{"formula": "LuNi2 Laves phase", "sg": "Fd-3m", "case": "-0.8% uniaxial strain along [001]", "xc": "GGA-PBE", "density [g cm⁻³]": 10.95, "average nearest-neighbour interatomic distance [Å]": 2.638, "shortest Lu–X distance (X in the first shell) [Å]": 2.919, "maximum distance from Lu to its first-shell neighbors [Å]": 3.065, "⟨ε⊥⟩ [%]": 0.292}
{"formula": "NbScSe2Te2", "sg": "No. 187", "xc": "r2SCAN+D3(BJ)", "density [g cm⁻³]": 5.895, "average nearest-neighbour interatomic distance [Å]": 2.741, "cell parameter a [Å]": 3.795, "length of lattice vector c [Å]": 12.45, "average distance from the Sc site to its 6 nearest neighbors [Å]": 2.665}
{"formula": "zinc blende GaSb", "sg": "No. 216", "case": "-1.6% uniaxial strain parallel to [001]", "xc": "DFT-LDA", "density [g cm⁻³]": 5.758, "average nearest-neighbour interatomic distance [Å]": 2.618, "shortest Ga–X distance (X in the first shell) [Å]": 2.618, "maximum distance from Ga to its first-shell neighbors [Å]": 2.618, "⟨ε⊥⟩ [%]": 0.523, "experiment": "unstrained GaSb (F-43m): density 5.6137 g/cm³ (single crystal, 298 K)"}
{"formula": "CaSrTi2O6", "sg": "P4mm", "xc": "GGA-PBE", "density [g cm⁻³]": 4.355, "average nearest-neighbour interatomic distance [Å]": 2.031, "cell parameter a [Å]": 3.893, "average distance from the Ca site to its 12 nearest neighbors [Å]": 2.775}
{"formula": "HfSeTe", "sg": "No. 156", "xc": "PBE+D3(BJ)", "density [g cm⁻³]": 8.025, "average nearest-neighbour interatomic distance [Å]": 2.736, "cell parameter a [Å]": 3.797, "length of lattice vector c [Å]": 6.381, "average distance from the Hf site to its 6 nearest neighbors [Å]": 2.772}
{"formula": "Hf2CaSnO6", "sg": "No. 38", "xc": "GGA-PBE", "density [g cm⁻³]": 7.041, "average nearest-neighbour interatomic distance [Å]": 2.071, "cell parameter a [Å]": 8.204, "b lattice parameter [Å]": 5.824, "length of lattice vector c [Å]": 6.039, "average distance from the Ca site to its 5 nearest neighbors [Å]": 2.489}
{"formula": "SnIn2Se4", "sg": "I-4m2", "xc": "GGA-PBEsol", "density [g cm⁻³]": 6.151, "average nearest-neighbour interatomic distance [Å]": 2.717, "cell parameter a [Å]": 5.711, "length of lattice vector c [Å]": 10.99, "average distance from the In site to its 6 nearest neighbors [Å]": 2.805}
{"formula": "ordered Ga0.5In0.5Sb", "sg": "No. 156", "xc": "GGA-PBE", "density [g cm⁻³]": 5.343, "average nearest-neighbour interatomic distance [Å]": 2.745, "cell parameter a [Å]": 4.532, "length of lattice vector c [Å]": 7.481, "average distance from the In site to its 4 nearest neighbors [Å]": 2.835}
{"formula": "Ga4TeSeS2", "sg": "No. 156", "xc": "PBE+D3(BJ)", "density [g cm⁻³]": 4.729, "average nearest-neighbour interatomic distance [Å]": 2.440, "cell parameter a [Å]": 3.766, "length of lattice vector c [Å]": 15.71, "average distance from the Ga site to its 4 nearest neighbors [Å]": 2.460}
{"formula": "InB6Sb7", "sg": "No. 42", "xc": "PBE+D3(BJ)", "density [g cm⁻³]": 5.422, "average nearest-neighbour interatomic distance [Å]": 2.185, "cell parameter a [Å]": 7.015, "b lattice parameter [Å]": 27.39, "length of lattice vector c [Å]": 6.580, "average distance from the Sb site to its first coordination shell [Å]": 2.166}
{"formula": "IrCoRuSi6", "sg": "No. 44", "xc": "GGA-PBE", "density [g cm⁻³]": 6.722, "average nearest-neighbour interatomic distance [Å]": 2.328, "cell parameter a [Å]": 3.810, "b lattice parameter [Å]": 6.113, "length of lattice vector c [Å]": 11.04, "average distance from the Ir site to its 8 nearest neighbors [Å]": 2.507}
{"formula": "MgCd2Te3", "sg": "No. 119", "xc": "GGA-PBE", "density [g cm⁻³]": 4.946, "average nearest-neighbour interatomic distance [Å]": 2.835, "cell parameter a [Å]": 4.653, "length of lattice vector c [Å]": 19.60, "average distance from the Mg site to its 4 nearest neighbors [Å]": 2.817}
{"formula": "ordered Sn0.5Si0.5S2", "sg": "No. 115", "xc": "PBE+D3(BJ)", "density [g cm⁻³]": 3.318, "average nearest-neighbour interatomic distance [Å]": 2.295, "cell parameter a [Å]": 3.534, "length of lattice vector c [Å]": 11.02, "average distance from the Sn site to its 4 nearest neighbors [Å]": 2.393}
{"formula": "Ru2SrBaO6", "sg": "No. 225", "xc": "GGA-PBEsol", "density [g cm⁻³]": 7.073, "average nearest-neighbour interatomic distance [Å]": 2.136, "cell parameter a [Å]": 7.890, "average distance from the Ru site to its 6 nearest neighbors [Å]": 1.973}
{"formula": "L12 Pt3Ga", "sg": "Pm-3m", "xc": "GGA-PBEsol", "density [g cm⁻³]": 18.48, "average nearest-neighbour interatomic distance [Å]": 2.751, "cell parameter a [Å]": 3.890, "average distance from the Ga site to its 12 nearest neighbors [Å]": 2.751, "experiment": "a = 3.892 Å (γ', AuCu3 type)"}
{"formula": "Al3Ti3C5", "sg": "No. 194", "xc": "r²SCAN", "density [g cm⁻³]": 4.039, "average nearest-neighbour interatomic distance [Å]": 2.051, "cell parameter a [Å]": 3.211, "length of lattice vector c [Å]": 26.21, "average distance from the Ti site to its 6 nearest neighbors [Å]": 2.247}
{"formula": "ordered HgS0.125Te0.875", "sg": "No. 47", "xc": "GGA-PBEsol", "density [g cm⁻³]": 9.961, "average nearest-neighbour interatomic distance [Å]": 2.909, "cell parameter a [Å]": 4.194, "b lattice parameter [Å]": 8.405, "length of lattice vector c [Å]": 11.96, "average distance from the Hg site to its 6 nearest neighbors [Å]": 2.977}
{"formula": "WVS2Se2", "sg": "No. 156", "xc": "rev-vdW-DF2", "density [g cm⁻³]": 6.706, "average nearest-neighbour interatomic distance [Å]": 2.428, "cell parameter a [Å]": 3.238, "length of lattice vector c [Å]": 12.46, "average distance from the V site to its 6 nearest neighbors [Å]": 2.421}
{"formula": "TiNb3Cu6Al2", "sg": "P-3m1", "xc": "r²SCAN", "density [g cm⁻³]": 7.440, "average nearest-neighbour interatomic distance [Å]": 2.626, "cell parameter a [Å]": 4.296, "length of lattice vector c [Å]": 10.64, "average distance from the Cu site to its 8 nearest neighbors [Å]": 2.640}
{"formula": "BaSi2", "sg": "P6/mmm", "xc": "GGA-PBE", "density [g cm⁻³]": 4.182, "average nearest-neighbour interatomic distance [Å]": 2.777, "cell parameter a [Å]": 4.184, "length of lattice vector c [Å]": 5.068, "minimum Ba–neighbor distance d_min [Å]": 3.501, "experiment": "a = 4.39, c = 4.83 Å (diffraction); BaSi2 (orthorhombic BaSi2 type, Pnma): density 3.68 g/cm³"}
{"formula": "Ti3VO8", "sg": "P63mc", "xc": "GGA-PBEsol", "density [g cm⁻³]": 4.090, "average nearest-neighbour interatomic distance [Å]": 1.923, "cell parameter a [Å]": 5.871, "length of lattice vector c [Å]": 8.772, "minimum V–neighbor distance d_min [Å]": 1.900}
{"formula": "NaNS2", "sg": "No. 44", "xc": "GGA-PBE", "density [g cm⁻³]": 1.668, "average nearest-neighbour interatomic distance [Å]": 1.845, "cell parameter a [Å]": 5.071, "b lattice parameter [Å]": 6.850, "length of lattice vector c [Å]": 5.797, "average distance from the S site to its first coordination shell [Å]": 1.640}
{"formula": "ZrHfBa2O6", "sg": "No. 225", "case": "-0.5% (001) biaxial strain", "xc": "GGA-PBEsol", "density [g cm⁻³]": 7.374, "average nearest-neighbour interatomic distance [Å]": 2.245, "shortest Zr–X distance (X in the first shell) [Å]": 2.086, "maximum distance from Zr to its first-shell neighbors [Å]": 2.103, "perpendicular strain ε⊥ along the (001) normal [%]": 0.257}
{"formula": "SnPb", "sg": "No. 221", "xc": "GGA-PBEsol", "density [g cm⁻³]": 9.586, "average nearest-neighbour interatomic distance [Å]": 3.322, "cell parameter a [Å]": 3.836, "minimum Pb–neighbor distance d_min [Å]": 3.322}
{"formula": "ZrPbCa2O6", "sg": "No. 225", "xc": "GGA-PBEsol", "remark": "doubtful", "density [g cm⁻³]": 5.582, "average nearest-neighbour interatomic distance [Å]": 2.218, "cell parameter a [Å]": 8.266, "average distance from the Pb site to its 6 nearest neighbors [Å]": 2.099}
{"formula": "SrNbAsO6", "sg": "P312", "xc": "GGA-PBE", "density [g cm⁻³]": 4.639, "average nearest-neighbour interatomic distance [Å]": 1.966, "cell parameter a [Å]": 5.189, "length of lattice vector c [Å]": 5.396, "average distance from the Sr site to its 6 nearest neighbors [Å]": 2.574}
{"formula": "CrIrK6F12", "sg": "No. 166", "xc": "GGA-PBE", "density [g cm⁻³]": 3.275, "average nearest-neighbour interatomic distance [Å]": 2.266, "cell parameter a [Å]": 6.322, "length of lattice vector c [Å]": 31.06, "average distance from the Ir site to its 6 nearest neighbors [Å]": 2.030}
{"formula": "Ag2GeS3", "sg": "No. 9", "xc": "GGA-PBE", "density [g cm⁻³]": 4.645, "average nearest-neighbour interatomic distance [Å]": 2.337, "cell parameter a [Å]": 6.848, "b lattice parameter [Å]": 12.36, "length of lattice vector c [Å]": 6.774, "β (conventional cell) [degrees]": 106.4, "experiment": "Ag2GeS3 (orthorhombic, Cmc21): density 4.82 g/cm³ (experimental)"}
{"formula": "Ni2Si", "sg": "No. 189", "xc": "GGA-PBEsol", "density [g cm⁻³]": 7.554, "average nearest-neighbour interatomic distance [Å]": 2.324, "cell parameter a [Å]": 6.405, "length of lattice vector c [Å]": 2.700, "average distance from the Ni site to its first coordination shell [Å]": 2.440, "experiment": "Ni2Si (Pnma): density 7.4 g/cm³ (300 K)"}
{"formula": "Fe2SrOS2", "sg": "No. 59", "xc": "GGA-PBEsol", "density [g cm⁻³]": 4.273, "average nearest-neighbour interatomic distance [Å]": 2.120, "cell parameter a [Å]": 3.759, "b lattice parameter [Å]": 9.204, "length of lattice vector c [Å]": 6.278, "average distance from the Sr site to its 2 nearest neighbors [Å]": 2.439, "experiment": "a = 3.869 Å (10 K, neutron powder diffraction, on the paper's own axes)"}
{"formula": "rock-salt GeSe", "sg": "Fm-3m", "xc": "GGA-PBEsol", "density [g cm⁻³]": 5.862, "average nearest-neighbour interatomic distance [Å]": 2.780, "cell parameter a [Å]": 5.559, "average distance from the Se site to its 6 nearest neighbors [Å]": 2.780, "experiment": "a = 5.73 Å (high-temperature cubic B1); GeSe (Pnma): density 5.6 g/cm³"}
{"formula": "Zn6B2C3O3", "sg": "No. 25", "xc": "GGA-PBE", "density [g cm⁻³]": 4.984, "average nearest-neighbour interatomic distance [Å]": 1.763, "cell parameter a [Å]": 3.034, "b lattice parameter [Å]": 6.535, "length of lattice vector c [Å]": 8.368, "average distance from the Zn site to its first coordination shell [Å]": 2.222}